Computed values

Na2GaBO4 (space group P21/c, no. 14) / r2SCAN / volume 10.6 Å³ per atom
CaY2HfSe6 (space group Imma, no. 74) / r2SCAN / volume 28.3 Å³ per atom
Ta(CN2)N (space group Pmn21, no. 31) / r2SCAN+rVV10 / volume 11.8 Å³ per atom
ordered Ge0.5Si0.5Se2 (space group P21/c, no. 14) / r2SCAN / volume 31.5 Å³ per atom
Ni6Co2Mn6MoO24 (space group P-3, no. 147) / HSE06 / volume 9.3 Å³ per atom
TaO2(NO3) (space group P-1, no. 2) / r2SCAN+rVV10 / volume 11.3 Å³ per atom
Ag4Cu5O10 (space group P-1) / r2SCAN / volume 12.2 Å³ per atom
GaSe (space group Pnnm) / vdW-DF-cx / volume 22.4 Å³ per atom [measured: GaSe (P63/mmc): volume = 24.13 Å³/atom (diffraction)]
Mo2Si2O7 (space group Fdd2, no. 43) / r2SCAN+U / volume 11.7 Å³ per atom
MgCr2ZrTe5 (space group P63mc, no. 186) / r2SCAN+rVV10 / volume 25.9 Å³ per atom
Nb3CrMn2Si3 (space group Amm2, no. 38) / r2SCAN / volume 14.4 Å³ per atom
Mg2SnPBr3 (space group P-3m1, no. 164) / r2SCAN+rVV10 / volume 26.1 Å³ per atom
ordered MnSn0.5Ge0.5 (space group P6/mmm, no. 191) / r2SCAN / volume 17.3 Å³ per atom
LiIn2Si2N5 (space group P21, no. 4) / r2SCAN / volume 11.6 Å³ per atom
Pb6CuTi5O17 (space group P4mm) / r2SCAN+rVV10 / volume 13.2 Å³ per atom
Ag4WO5 (space group Cmcm, no. 63) / HSE06 / volume 21.2 Å³ per atom
MnP-type FeS (space group Pnma) / r2SCAN+rVV10 / volume 14.5 Å³ per atom [measured: FeS (P-62c): volume = 15.10 Å³/atom (diffraction)]
Hf2PNSe (space group P21/m, no. 11) / r2SCAN+rVV10 / volume 18.3 Å³ per atom
Ge2NbO6 (space group P21/c, no. 14) / r2SCAN / volume 10.9 Å³ per atom
BiCu4O3 (space group P2/c, no. 13), spin-unpolarized / r2SCAN+rVV10 / volume 13.1 Å³ per atom
BaGa2GeTe5 (space group P-1) / r2SCAN / volume 36.0 Å³ per atom
CuHfVO5 (space group Pnma, no. 62) / r2SCAN / volume 13.0 Å³ per atom
K2TlBi2F10 (space group P4/mbm, no. 127) / r2SCAN / volume 16.6 Å³ per atom
Sr3LaScN4 (space group C2/c, no. 15) / r2SCAN / volume 19.4 Å³ per atom